At the r²SCAN+rVV10 level, Ba3FeTe5 (space group P-62m) shows a ΔE_f of -1.39 eV/atom.
According to r2SCAN, GdVO4 (space group P3121) has a ΔE_f of -3.13 eV/atom.
At the r²SCAN+rVV10 level, ScGdSi (space group P4/nmm, no. 129) shows a ΔE_f of -0.73 eV/atom.
At the r²SCAN+rVV10 level, ThOs2Si2 (space group I4/mmm) shows a ΔE_f of -0.82 eV/atom.
At the r2SCAN level, UGdBa2O6 (space group Fm-3m, no. 225) shows a ΔE_f of -3.50 eV/atom.
At the r2SCAN level, ReHfSr2O6 (space group P2_1/c, no. 14) shows a ΔE_f of -2.98 eV/atom.
According to r²SCAN+rVV10, Rb5Au3O2 (space group Pbam) has a ΔE_f of -0.79 eV/atom.
According to PBE, In3Co (space group P4_2/mnm, no. 136) has a ΔE_f of -0.02 eV/atom.
At the r2SCAN level, BiPd (space group P2_1/c, no. 14) shows a ΔE_f of -0.19 eV/atom.
According to r2SCAN, V2H (space group P4_2/nnm, no. 134) has a ΔE_f of -0.15 eV/atom.
At the r²SCAN+U level, CoAgK2F6 (space group C2/m, no. 12) shows a ΔE_f of -2.38 eV/atom.
According to HSE06, CmHfTa3C5 (space group R3m, no. 160) has a ΔE_f of -0.67 eV/atom.
According to r2SCAN, HfTaOs6B (space group P4/mmm) has a ΔE_f of -0.25 eV/atom.
At the PBE level, CoFe3Sc2 (space group P6_3/mmc, no. 194) shows a ΔE_f of -0.29 eV/atom.
At the r2SCAN level, RbPO3 (space group Cmcm, no. 63) shows a ΔE_f of -2.38 eV/atom. When RbPO3 (P21/c) is measured, the formation enthalpy is -1237 kJ/mol (298.15 K, National Bureau of Standards evaluation of decomposition pressures).
At the PBE level, Nb6LaSe8 (space group R-3, no. 148) shows a ΔE_f of -0.91 eV/atom.
At the PBE level, Cs3Fe3O12Se2 (space group C2, no. 5) shows a ΔE_f of -1.26 eV/atom.
At the HSE06 level, Be2Cu2Ca3P4 (space group P-3m1, no. 164) shows a ΔE_f of -0.87 eV/atom.
According to rev-vdW-DF2, CaHfS3 (space group Cmcm) has a ΔE_f of -1.78 eV/atom.
According to r2SCAN, Fe4BaRbAs4 (space group P4/mmm, no. 123) has a ΔE_f of -0.51 eV/atom.
According to r2SCAN, Be8SiAs4 (space group I4/m, no. 87) has a ΔE_f of -0.05 eV/atom.
At the HSE06 level, ordered Rb3Ta0.5Nb0.5Se4 (space group F-43m, no. 216) shows a ΔE_f of -1.21 eV/atom.
At the r2SCAN level, Fe2Li2OSe3 (space group Pc, no. 7) shows a ΔE_f of -1.05 eV/atom.
According to r2SCAN, NaZnPO4 (space group Cmcm) has a ΔE_f of -2.23 eV/atom.